{"formula": "orthorhombic PdCd2Cu2Au2", "sg": "No. 25", "case": "1 + 1 superlattice", "xc": "TASK", "theoretical band gap [eV]": 0.00}
{"formula": "rhombohedral ZrSe2", "sg": "No. 166", "experimental value": "ZrSe2 (P-3m1): band gap = 1.18 eV", "xc": "HSE12s", "theoretical band gap [eV]": 0.99}
{"formula": "rock-salt HgS", "sg": "No. 225", "experimental value": "HgS (P3121): band gap = 2.1 eV (red form)", "xc": "N12-SX", "theoretical band gap [eV]": 0.00}
{"formula": "tetragonal BaCoRhAs2", "sg": "No. 119", "xc": "PBEsol+DMFT", "theoretical band gap [eV]": 0.00}
{"formula": "monoclinic NbSeS", "sg": "No. 12", "xc": "r²SCAN+rVV10", "theoretical band gap [eV]": 0.00}
{"formula": "Ti2Mo2GeSi", "sg": "P4mm", "xc": "hybrid DFT (HSE06)", "theoretical band gap [eV]": 0.00}
{"formula": "NbS2H", "case": "two-dimensional structure, two layers, turned 180°, S over Nb", "xc": "r²SCAN+rVV10", "theoretical band gap [eV]": 2.14}
{"formula": "monoclinic ordered Cs0.5Rb0.5HTe", "sg": "No. 6", "case": "1 + 1 superlattice", "xc": "hybrid DFT (HSE06)", "theoretical band gap [eV]": 3.31}